DFT results

cubic Pt7Cu (space group #225), +1% biaxial strain parallel to (001) by LDA => electronic density of states near the Fermi level (within about 0.2 eV) 1.242 states/eV per atom
orthorhombic Lu2ZnNi2 (space group #71), -4.5% strain along [100], no Poisson relaxation by r2SCAN => electronic density of states near the Fermi level (within about 0.2 eV) 0.609 states/eV per atom, total energy per atom referenced to zero strain 20.43 meV per atom, uniaxial normal stress (compression negative) -8.685 GPa
orthorhombic CoRh (space group #62) by r2SCAN => electronic density of states near the Fermi level (within about 0.2 eV) 0.760 states/eV per atom, spin polarisation in the vicinity of the Fermi level -56.39 %, modulus of rigidity (Hill average) 88.16 GPa, isotropic Young's modulus in the Voigt–Reuss–Hill (VRH) scheme 235.7 GPa, highest spin moment of any atom 2.127 μ_B, ν_VRH 0.337
hexagonal Mn3Sn (space group P63/mmc), at 2 GPa by EV93 => electronic density of states near the Fermi level (within about 0.2 eV) 0.758 states/eV per atom, spin polarisation in the vicinity of the Fermi level -20.06 %, highest spin moment of any atom 3.301 μ_B [expt.: Mn3Sn (hexagonal, AB-stacked breathing kagome, P63/mmc) at ambient pressure: ordered moment 3 μB (for Mn, neutron diffraction)]
tetragonal Mn8Sn (space group #139) by PBEsol => electronic density of states near the Fermi level (within about 0.2 eV) 1.168 states/eV per atom
AsTe (space group Fm-3m) by PBEsol => electronic density of states near the Fermi level (within about 0.2 eV) 0.496 states/eV per atom, average Fermi velocity 15.77 10⁵ m/s
MoAs2 (space group C2/m), +3.6% biaxial strain in the (001) plane by PBEsol => electronic density of states near the Fermi level (within about 0.2 eV) 0.450 states/eV per atom, total energy per atom referenced to zero strain 35.74 meV per atom, average in-plane stress (tensile positive) 8.916 GPa
tetragonal ordered Hf0.5Ti2.5Sn2 (space group #83), +1.5% biaxial strain parallel to (001) by HSEsol => electronic density of states near the Fermi level (within about 0.2 eV) 0.596 states/eV per atom
orthorhombic Ge7C (space group #25), +1% biaxial strain parallel to (010) by HSE06 => electronic density of states near the Fermi level (within about 0.2 eV) 0.017 states/eV per atom
tetragonal ScNiBi2 (space group #129), at a pressure of 2 GPa by vdW-DF-cx => electronic density of states near the Fermi level (within about 0.2 eV) 0.628 states/eV per atom
BaCu4As2 (space group R-3m), +0.8% biaxial strain in the (0001) plane by LDA => electronic density of states near the Fermi level (within about 0.2 eV) 0.230 states/eV per atom
tetragonal CdIn2GeBi4 (space group #121) by TM => electronic density of states near the Fermi level (within about 0.2 eV) 0.100 states/eV per atom